First-principles data

HSE06@PBE gives ordered Cd0.25Zn0.75S (P3m1) a calculated smallest direct gap of 2.692 eV. In the lab, Cd0.25Zn0.75S (alloy, P63mc) shows a band gap of 3.2 eV (film, optical absorption).

rigid-ion Morse (force field) gives Ba2TiSnO6 (barium titanium tin oxide) (Pmm2) (remark: doubtful) a volume of 13.4 Å³/atom.

r2SCAN meta-GGA gives TlBiS2 (R-3m) (remark: without LO-TO splitting) a highest zone-center phonon of 244 cm-1.

DFT-LDA gives sodium antimonite (P4mm) (+2% biaxial strain in the (110) plane) a mean electronic relative permittivity of 6.580 and a long-wavelength refractive index (mean over directions) of 2.565.

r2SCAN+D3(BJ) predicts that AlB3N4 (Pmm2) has a volume of 10.3 Å³/atom.

DFT (PBEsol) predicts that Ba2TiTaO6 (barium titanium tantalum oxide) (P4/mmm) (-2% biaxial strain in the (001) plane) has a strain normal to the (001) plane of 1.357 %.

PBE+SOC predicts that zincblende indium nitride has a transverse speed of sound in a polycrystal of 2.710 km/s and an elastic Debye temperature of 354.7 K. Experiment gives InN (P63mc) a Debye temperature of 660 K (calorimetric, fit over narrow temperature range, heat capacity Debye fit).

DFT (PBE) gives TaVGe2 (tantalum vanadium germanide) (R-3m) (remark: not the ground state) a formation energy of 0.10 eV/atom.

PET-MAD-S 1.6 (machine-learned potential) predicts that In2BAl2As5 (R3m) has a volume of 23.2 Å³/atom.

DFT (PBEsol) predicts that gold has a bulk modulus of 177 GPa. Experiment gives Au (Fm-3m) a bulk modulus of 173.2 GPa (300 K).

PET-OMat-S (machine-learned potential) gives In2AlAs2Sb (Imm2) (+1.2% biaxial strain in the (010) plane) a volume of 30.2 Å³/atom.

DFT (PBEsol) predicts that ordered Hf0.5Zr1.5MoN3 (P-3m1) (+0.5% biaxial strain in the (11-20) plane) has a density of states within about 0.4 eV of the Fermi level of 0.419 states/eV per atom, an energy relative to the unstrained cell of 0.975 meV/atom and a mean in-plane stress, positive in tension of 2.932 GPa.

PET-OMAD-S (machine-learned potential) gives In5Ga3N8 (P-4) (-0.5% biaxial strain in the (001) plane) an energy relative to the unstrained cell of 0.366 meV/atom and a mean in-plane stress, positive in tension of -0.851 GPa.

DFT-LDA gives VSSe (P3m1) (remark: doubtful) a magnetic moment of 0.00 μB/atom.

DFT (PBE) gives CaRh2 intermetallic (Fd-3m) (at 7.5 GPa) a lattice constant a of 7.430 Å, a density of 7.963 g/cm³, a mean distance to the nearest neighbour of 2.778 Å, a shortest distance from Rh to its first shell of neighbours of 2.627 Å, a longest distance from Rh to its first shell of neighbours of 2.627 Å and a change in volume of -5.189 %. Experimentally, CaRh2 (C15, Fd-3m) at ambient pressure has a = 7.525 Å.

DFT (PBEsol) predicts that Ti5Ge3 (titanium germanide) (P6_3/mcm) (+1% biaxial strain in the (0001) plane) has a density of states within about 0.4 eV of the Fermi level of 0.729 states/eV per atom, an energy relative to the unstrained cell of 2.735 meV/atom and a mean in-plane stress, positive in tension of 3.595 GPa.

DFT (PBE) gives Co2PBr (P-6m2) (-1.5% biaxial strain in the (0001) plane, other dimensions held) (remark: without LO-TO splitting) a highest zone-center phonon of 419 cm-1.

DFT (PBEsol) gives YH2F (P4/mmm) (at 6 GPa) a calculated smallest direct gap of 2.014 eV.

DFT-LDA predicts that MoCoGe (molybdenum cobalt germanide) (P-62m) has a magnetic moment of 0.18 μB/atom.

PET-MAD-S 1.6 (machine-learned potential) gives VTaNbC3 (P-3m1) (P-3m1 order with 0% unlike pairs) a volume of 10.5 Å³/atom.

r2SCAN meta-GGA gives Li2CdSnS4 (Pmn21) (+3% biaxial strain in the (010) plane) a volume of 23.5 Å³/atom. As measured, unstrained Li2CdSnS4 (Pmn21) has a volume of 22.48 Å³/atom (296 K, diffraction).

rev-vdW-DF2 gives PdBrCl (Cc) (+2% uniaxial strain along [100]) a longest distance from Pd to its first shell of neighbours of 2.443 Å and a mean transverse strain of -0.385 %.

GLLB-SC gives zirconia (P4_2/nmc) an electron effective mass of 1.02 m_e.

r2SCAN meta-GGA gives H2ZrTeO6 (R-3) (at 4 GPa) a change in volume of -1.722 %.

DFT-LDA gives LaB6 (Pm-3m) a formation energy of -0.54 eV/atom. As measured, it has a formation enthalpy of -400 kJ/mol, or -0.592 eV/atom (cubic hexaboride).

optB88-vdW gives VNb2TaC4 (vanadium niobium tantalum carbide) (R3m) (+1% uniaxial strain along [0001]) a density of states within about 0.2 eV of the Fermi level of 0.408 states/eV per atom.

RPBE predicts that Sr2HfTiO6 (P4/mmm) (remark: doubtful) has an electron effective mass of 0.67 m_e.

DFT (PBEsol) predicts that Ag6GaSn (Pmm2) has a formation energy of -0.04 eV/atom.

DFT (PBE) predicts that Li16Nb2N8O (R-3) (+0.75% biaxial strain in the (11-20) plane) has a lattice constant a of 6.003 Å, a lattice constant c of 25.65 Å, a density of 2.660 g/cm³, a mean distance to the nearest neighbour of 2.015 Å, a shortest distance from O to its first shell of neighbours of 1.976 Å and a longest distance from O to its first shell of neighbours of 2.057 Å. When unstrained Li16Nb2N8O (R-3) is measured, a = 5.984 Å (single crystal, single-crystal diffraction).

r2SCAN meta-GGA gives Heusler Cu2CoSn (remark: doubtful) a density of states within about 0.2 eV of the Fermi level of 0.916 states/eV per atom, a mean Fermi velocity of 3.062 10⁵ m/s, a spin polarisation near the Fermi level of -69.71 % and a largest spin moment on one atom of 1.505 μB.

PET-OMat-S (machine-learned potential) gives cubic perovskite cesium calcium fluoride (Pm-3m) a shear modulus (Hill average) of 27.05 GPa, a Young's modulus (Hill average) of 68.10 GPa, an elastic constant C11 of 91.89 GPa, an elastic constant C12 of 24.65 GPa, an elastic constant C44 of 23.38 GPa and a Poisson's ratio (Hill average) of 0.259. As measured, it has a shear modulus of 30.6 GPa (Voigt average of measured elastic constants), a C11 of 102 GPa, a C12 of 25.3 GPa and a C44 of 25.5 GPa.

SevenNet-l3i5 (machine-learned potential) predicts that LaScIn6 intermetallic (P4/mmm) (+3.6% biaxial strain in the (001) plane, other dimensions held) has an energy relative to the unstrained cell of 20.10 meV/atom and a mean in-plane stress, positive in tension of 3.197 GPa.